ordered ZnS0.6Te0.4 in C2, No. 5 / PBEsol / lattice constant a: 12.57 Å / lattice constant b: 5.635 Å / lattice constant c: 8.899 Å / density: 5.042 g/cm³ / mean distance to the nearest neighbour: 2.386 Å / β of the conventional cell: 134.9 °
ordered Sc0.5In0.5N in R-3m, No. 166, +0.75% uniaxial deformation along [0001] / GW (G0W0@PBE) / calculated band gap: 2.58 eV
tin in R-3, No. 148 / AM05 / volume: 30.9 Å³/atom; vs observed: Sn (I41/amd): volume = 27.05 Å³/atom (diffraction)
wurtzite CdS in P63mc / PBE / volume: 26.1 Å³/atom; vs observed: volume = 25.12 Å³/atom (diffraction)
Ni3CuSn2 in P-6m2 / PBE / energy of formation: -0.05 eV/atom
Cs1 Cu2 I3 in Cmcm, No. 63 / SevenNet-0 (machine-learned potential) (remark: doubtful: it relaxed to a cell whose proportions differ from the given one's by over 8%) / volume: 39.0 Å³/atom; vs observed: volume = 35.30 Å³/atom (diffraction)
ordered SnSe0.25S1.75, two-dimensional structure / PBE / calculated smallest direct gap: 1.376 eV
cubic gallium phosphide / GW (G0W0@PBE) / calculated band gap: 2.24 eV; vs observed: band gap = 2.26 eV (approximate)
K3Sb in Fm-3m, at 2 GPa / PBE+D3 (remark: doubtful) / hole mass (harmonic mean over directions): 0.919 m_e
Bi1 S6 Sb3, two-dimensional structure, biaxially strained in plane by -0.8% / PW91 / ionization energy: 5.76 eV
ordered SnZr0.5Ti0.5O2S in I4mm, No. 107 / LDA / energy of formation: -2.19 eV/atom
Ba3 Hf1 O9 Sn2 in P4/mmm, No. 123 / r2SCAN / mean electron mass: 0.28 m_e
Al8 Co1 Ni1 Rh2 Ru4 in Cmmm, No. 65 / SevenNet-l3i5 (machine-learned potential) / volume: 13.3 Å³/atom
Al2 Ge1 O7 Si1 in Cm, No. 8, -0.5% (001) biaxial strain / PBE / longest distance from Si to its first shell of neighbours: 1.703 Å / strain normal to the (001) plane: 0.390 %
Ge3As4 in P63/m / HSE03 / calculated band gap: 0.00 eV
O9 Pb3 Ti1 Zr2 in Cmmm, No. 65 / MACE-MPA-0 (machine-learned potential) (remark: without LO-TO splitting) / top optical phonon: 793 cm-1
Ag1 Li3 Nd2 in R-3m, No. 166, +3% strain along the [0001] axis, no transverse cell relaxation / PBEsol (remark: doubtful: the cells may be in different spin or electronic states, so their differences needn't come from the stated change) / net moment: 1.47 μB/atom
ordered Ta0.5Nb0.5As0.5P0.5 in Cm, No. 8, -0.75% uniaxial deformation along [010] / PET-OMAD-S (machine-learned potential) / volume: 16.3 Å³/atom
ordered InSe0.25S0.75 in P1, No. 1, +0.75% (001) biaxial strain / r²SCAN+D4 / calculated band gap: 1.61 eV
Ag1 Co1 Zn2 in P4/mmm, No. 123 / PET-MAD-S 1.6 (machine-learned potential) (remark: without LO-TO splitting) / top optical phonon: 241 cm-1
Sc2In3AlN6 in Amm2, -3% uniaxial strain along [010] / PBEsol / hole mass (harmonic mean over directions): 0.558 m_e / energy relative to the unstrained cell: 8.318 meV/atom / uniaxial stress, positive in tension: -7.881 GPa
Bi2 Fe1 O6 Sc1 in R3, No. 146, +1.5% strain along the [0001] axis, no transverse cell relaxation / PET-OMat-S (machine-learned potential) (remark: not the ground state) / lowest optical phonon at the zone centre (negative if imaginary): 77.81 cm⁻¹
ordered InAs0.5Sb0.5 in P4mm, No. 99, initial symmetry Pmm2 / PBE+rVV10L / energy relative to the P4mm structure: 0.00 meV/atom
Ga1 O3 Sc1 in R3c, No. 161, -2% (0001) biaxial strain / PBE / strain normal to the (0001) plane: 1.745 %